Crystal, Space group, System, Functional, Remark, Result, measured
orthorhombic InGaAl₃P₅, "Imm2, #44", -1% (001) biaxial strain, r2SCAN meta-GGA, -, static permittivity 10, -
rhombohedral La₆IrO₁₂, "R3̄, #148", uniaxially strained by +0.8% along [0001], AM05, -, calculated band gap 0.5 eV, -
hexagonal Pt₂Te, "P6₃/mmc, #194", -, r²SCAN+SOC, -, volume 20 Å³/atom, -
Cu5ZnSe, P4/mmm, -, TM, -, density of states within about 0.2 eV of the Fermi level 0.364 states/eV per atom, -
tetragonal PtAl₄Si, "P4/mmm, #123", -, r²SCAN+rVV10, -, density of states within about 0.2 eV of the Fermi level 0.244 states/eV per atom, -
orthorhombic In₂GaAlSb₄, "Amm2, #38", -, DFT (PBEsol), without LO-TO splitting, top optical phonon 298 cm-1, -
cubic CaLaPdGa, "F4̄3m, #216", -, HSE06 hybrid DFT, -, volume 25 Å³/atom, -
ceria (CeO₂), "Fm3̄m, #225", uniaxially strained by +0.8% along [110], PET-OMat-S (machine-learned potential), -, volume 14 Å³/atom, "unstrained CeO2 (Fm-3m): volume = 13.19 Å³/atom (295 K, diffraction)"
tetragonal GaAl₂PAs₂, "I4̄m2, #119", -, GFN1-xTB (tight binding), without LO-TO splitting, top optical phonon 389 cm-1, -
Rb2VMnF6, Fm-3m, -, DFT-LDA, doubtful: it includes the strain energy of another functional's geometry, energy of formation -2.8 eV/atom, -
tetragonal MgYZn₂In, "I4̄m2, #119", -, OFR2, -, volume 20 Å³/atom, -
cubic BaPt₄Zn, "F4̄3m, #216", -, r2SCAN meta-GGA, -, energy of formation -0.5 eV/atom, -
rhombohedral CrRu₂Si, "R3̄m, #166", -, PBEsol+DMFT, -, largest lasting moment of a d shell in the paramagnet 2.332 μB; largest instantaneous moment of a d shell 2.780 μB, -
trigonal TaMoS₃Te, "P3m1, #156", "(0001) plane strained biaxially by +2%, remaining dimensions unchanged", r²SCAN+D3(BJ), doubtful: two programs disagree under rVV10, net moment 0.1 μB/atom, -
calcite CaCO3, R-3c, at 16 GPa, DFT (PBEsol), -, lowest optical phonon at the zone centre (negative if imaginary) -104.0 cm⁻¹, -
orthorhombic YGaAl₂N₄, "Pmm2, #25", uniaxially strained by +1.2% along [010], r2SCAN meta-GGA, -, static permittivity 11, -
rock-salt zirconium nitride, "Fm3̄m, #225", +1.5% (111) biaxial strain, PET-OMat-S (machine-learned potential), -, volume 12 Å³/atom, unstrained ZrN (Fm-3m): volume = 11.99 Å³/atom (diffraction)
tetragonal WPt₂Cu, "P4/mmm, #123", "(100) plane strained biaxially by +1.5%, remaining dimensions unchanged", PET-OMAD-S (machine-learned potential), -, lowest optical phonon at the zone centre (negative if imaginary) 91.26 cm⁻¹, -
trigonal TaTi₂Co₉, "P3̄m1, #164", -, DFT (PBEsol), -, calculated band gap 0.0 eV, -
orthorhombic TaSe₂F, "Imma, #74", -, HSE12s, -, calculated band gap 0.0 eV, -
tetragonal In₆As₅Sb, "P4̄m2, #115", -, r²SCAN+D3(BJ)-ATM, -, energy of formation -0.3 eV/atom, -
K2NaPO4, I-4, -, DFT-LDA, -, mean electron mass 0.49 m_e, -
tetragonal Ti₂Ta₂N₃, "I4/mmm, #139", -, PET-OMat-S (machine-learned potential), -, shear modulus (Hill average) 157.8 GPa; Young's modulus (Hill average) 397.8 GPa; elastic constant C11 517.0 GPa; elastic constant C12 131.1 GPa; elastic constant C13 146.0 GPa; elastic constant C33 622.2 GPa, -
rhombohedral Cd₂BiSbO₆, "R3̄, #148", -, SevenNet-0 (machine-learned potential), -, energy of formation -1.3 eV/atom, -
tetragonal Al₄NPAs₂, "P4̄2m, #111", -, HSE12s, without LO-TO splitting, top optical phonon 520 cm-1, -
rhombohedral Mg₂NBr, "R3̄m, #166", -, PET-OMat-S+D3(BJ) (machine-learned potential), without LO-TO splitting, top optical phonon 441 cm-1, -
Heusler MnPd₂In, -, at 10 GPa, LDA (VWN), -, density of states within about 0.2 eV of the Fermi level 0.489 states/eV per atom; mean Fermi velocity 6.535 10⁵ m/s; spin polarisation near the Fermi level -24.45 %; largest spin moment on one atom 3.761 μB, "MnPd2In (cubic, Fm-3m) at ambient pressure: ordered moment = 4.3 μB (for Mn, 4.2 K)"
Na2CdSnO4, I-4, -, DFT-LDA, doubtful: it includes the strain energy of another functional's geometry, energy of formation -1.7 eV/atom, -
tetragonal Rh₃Zn₂In, "P4/mmm, #123", -, MS-PBEl, doubtful: it includes the strain energy of another functional's geometry, energy of formation -0.4 eV/atom, -
monoclinic AlIn₃P₃As, "Pm, #6", -, r2SCAN meta-GGA, -, volume 25 Å³/atom, -
hexagonal Ca₃Ag, "P6̄m2, #187", -, MACE-MPA-0 (machine-learned potential), -, lowest optical phonon at the zone centre (negative if imaginary) 57.95 cm⁻¹, -
Nb3Rh, P4/mmm, -, RPA@r²SCAN, -, energy of formation -0.2 eV/atom, -